crystal & symmetry & case & theory & result & lab value \\
\hline
Na2TeO3 & #147 & - & r2SCAN & energy of formation -1.58 eV/atom & Na2TeO3 (P21/c): formation enthalpy = -1003 kJ/mol, or -1.733 eV/atom \\
Li4TeO5 & #2 & - & HSE06 & calculated band gap 4.90 eV & - \\
Ca2Rh2As & #43 & - & r2SCAN & volume 20.8 Å³/atom & - \\
Ca2SnVO6 & #14 & - & r2SCAN+U & density 4.95 g/cm³; energy above competing phases 31 meV/atom & - \\
NaV2WO8 & #3 & - & r2SCAN+U & volume 11.5 Å³/atom & - \\
CoBr2 & #122 & - & r2SCAN+U & density 3.95 g/cm³; energy above competing phases 23 meV/atom & CoBr2 (hexagonal, P-3m1): density = 4.91 g/cm³ (298 K) \\
Ti3MoB2 & #38 & - & r2SCAN & calculated band gap 0.00 eV & - \\
CrVICl3 & C2/c & - & r2SCAN+U+rVV10 & density 3.59 g/cm³; energy above competing phases 83 meV/atom & - \\
Bi2Se3 & #164 & - & HSE06+D3 & volume 27.9 Å³/atom & Bi2Se3 (R-3m): volume = 28.38 Å³/atom (diffraction) \\
YNiBC & #129 & - & r2SCAN+rVV10 & net moment 0.00 μB/atom & - \\
Li4Mn3F12 & #148 & - & r2SCAN+U & volume 10.5 Å³/atom & - \\
Li5MnN4 & #59 & compare: mixture & LDA & calculated band gap in LDA 1.05 eV & - \\